According to SevenNet-l3i5 (machine-learned potential), Al6P2AsSb3 [P3m1] has a lowest optical phonon at the zone centre (negative if imaginary) of 35.86 cm⁻¹. At the Stillinger-Weber (force field) level, HgZnTe2 [I-42d] shows a lowest optical phonon at the zone centre (negative if imaginary) of 60.64 cm⁻¹. According to r²SCAN+D3(BJ), In2Ga2Se3Te [Cm] (+2% biaxial strain in the (100) plane) has a lowest optical phonon at the zone centre (negative if imaginary) of 44.19 cm⁻¹. According to r²SCAN, Mg4Zn4S7Se [P3m1] has a lowest optical phonon at the zone centre (negative if imaginary) of 27.71 cm⁻¹, a mean lattice thermal conductivity at 300 K of 11.73 W/(m K), a lattice thermal conductivity across the c axis at 300 K of 13.85 W/(m K), a lattice thermal conductivity along the c axis at 300 K of 7.504 W/(m K) and a mean lattice thermal conductivity at 300 K with a single isotope of each element of 12.24 W/(m K). At the SevenNet-0 (machine-learned potential) level, MgCuO2 [Cmme] (+3% uniaxial strain along [010], other dimensions held) shows a lowest optical phonon at the zone centre (negative if imaginary) of 106.0 cm⁻¹. At the HSE level, NbWHfC3 [P3m1] shows a lowest optical phonon at the zone centre (negative if imaginary) of 90.11 cm⁻¹. According to r²SCAN, CsI2 [C2/m] ((100) in-plane biaxial strain of -2%) has a lowest optical phonon at the zone centre (negative if imaginary) of 15.06 cm⁻¹, a mean electronic relative permittivity of 4.188 and a long-wavelength refractive index (mean over directions) of 2.046. At the r²SCAN level, KTlAu4Nb2S8 [Pm] shows a lowest optical phonon at the zone centre (negative if imaginary) of -30.96 cm⁻¹. According to HSE, Nb2Co [I4/mcm] has a lowest optical phonon at the zone centre (negative if imaginary) of 134.9 cm⁻¹. According to BEEF-vdW, stannite CZGeSe has a lowest optical phonon at the zone centre (negative if imaginary) of 50.97 cm⁻¹. At the PET-MAD-S 1.6 (machine-learned potential) level, Y3InS [Pm-3m] shows a lowest optical phonon at the zone centre (negative if imaginary) of 74.26 cm⁻¹. According to HSE, lanthanum copper oxytelluride [P4/nmm] (at the lattice parameters of AcCuOTe) has a lowest optical phonon at the zone centre (negative if imaginary) of 34.27 cm⁻¹. At the r²SCAN+D3(BJ) level, Ge4SF6 [R3] shows a lowest optical phonon at the zone centre (negative if imaginary) of 64.47 cm⁻¹. At the HSE level, HfNi5 [Cmmm] ((100) in-plane biaxial strain of +3%) shows a lowest optical phonon at the zone centre (negative if imaginary) of 117.4 cm⁻¹. At the GGA-PBEsol level, HfTaWMo [Pmmm] (on the lattice of TiTaWMo) shows a lowest optical phonon at the zone centre (negative if imaginary) of 131.4 cm⁻¹, an electron-phonon coupling constant λ of 0.694 and an electrons' mean free path at 300 K of 5.770 nm. According to r²SCAN, NbMo4Si [Amm2] (+2% uniaxial strain along [001]) has a lowest optical phonon at the zone centre (negative if imaginary) of 101.8 cm⁻¹. At the PET-OMAD-S (machine-learned potential) level, Ge6SiC [P3m1] shows a lowest optical phonon at the zone centre (negative if imaginary) of 48.26 cm⁻¹. At the vdW-DF level, tantalum disulphide [R-3m] shows a lowest optical phonon at the zone centre (negative if imaginary) of 190.8 cm⁻¹. At the GFN1-xTB (tight binding) level, ordered Ge0.5Si2.5C [Pmm2] (+2.4% uniaxial strain parallel to [100]) shows a lowest optical phonon at the zone centre (negative if imaginary) of 102.9 cm⁻¹. At the r²SCAN level, CaZnGa2Al [I-4m2] (+1.5% biaxial strain in the (001) plane) shows a lowest optical phonon at the zone centre (negative if imaginary) of 81.70 cm⁻¹. According to PET-OMat-S (machine-learned potential), Ca2RhCuGa [Imm2] (under 0.5 GPa pressure) has a lowest optical phonon at the zone centre (negative if imaginary) of 102.9 cm⁻¹. According to r²SCAN, ordered In0.25Ga0.75P0.75Sb0.25 [P3m1] ((11-20) in-plane biaxial strain of +1.6%) has a lowest optical phonon at the zone centre (negative if imaginary) of 45.82 cm⁻¹. At the r²SCAN level, barium triselenide [P-42_1m] (+2.4% uniaxial strain parallel to [100]) shows a lowest optical phonon at the zone centre (negative if imaginary) of 55.63 cm⁻¹, a mean lattice thermal conductivity at 300 K of 0.941 W/(m K), a lattice thermal conductivity across the c axis at 300 K of 0.960 W/(m K), a lattice thermal conductivity along the c axis at 300 K of 0.903 W/(m K) and a mean lattice thermal conductivity at 300 K with a single isotope of each element of 0.945 W/(m K). Experimentally, unstrained BaSe3 (P-421m) has a thermal conductivity of 1.07 W/(m K) (polycrystal, 295 K, total thermal conductivity of a semiconductor). According to GGA-PBEsol, InGaS3 [P6_3/mmc] has a lowest optical phonon at the zone centre (negative if imaginary) of -128.6 cm⁻¹. According to CHGNet 0.3.0 (machine-learned potential), L12 TiIr3 (under 20 GPa pressure) has a lowest optical phonon at the zone centre (negative if imaginary) of 75.07 cm⁻¹. According to GGA-PBEsol, MgGeAs2O8 [C2/m] has a lowest optical phonon at the zone centre (negative if imaginary) of 142.4 cm⁻¹, a mean electronic relative permittivity of 3.608 and a long-wavelength refractive index (mean over directions) of 1.899. According to PET-OMAD-S (machine-learned potential), InGa2N2As [Imm2] has a lowest optical phonon at the zone centre (negative if imaginary) of 83.16 cm⁻¹. At the MACE-MPA-0 (machine-learned potential) level, Mo2PtNi [Cmmm] shows a lowest optical phonon at the zone centre (negative if imaginary) of 65.59 cm⁻¹. According to r²SCAN, FrNa2AsS4 [I-42m] ((100) in-plane biaxial strain of +1.5%) has a lowest optical phonon at the zone centre (negative if imaginary) of 42.21 cm⁻¹, a mean electronic relative permittivity of 3.520 and a long-wavelength refractive index (mean over directions) of 1.876. At the r²SCAN level, Cu3SbS4 [P-43m] shows a lowest optical phonon at the zone centre (negative if imaginary) of 74.98 cm⁻¹. At the GGA-PBEsol level, ZrMoGe2Sb2 [P4mm] shows a lowest optical phonon at the zone centre (negative if imaginary) of 95.30 cm⁻¹, a resistivity from phonons at 300 K (in the basal plane) of 71.40 μΩ cm, a resistivity from phonons at 300 K (along c) of 51.38 μΩ cm, an electron-phonon coupling constant λ of 0.285 and an electrons' mean free path at 300 K of 7.098 nm. According to WC, Ag3Ga [Pm-3m] has a lowest optical phonon at the zone centre (negative if imaginary) of 100.2 cm⁻¹.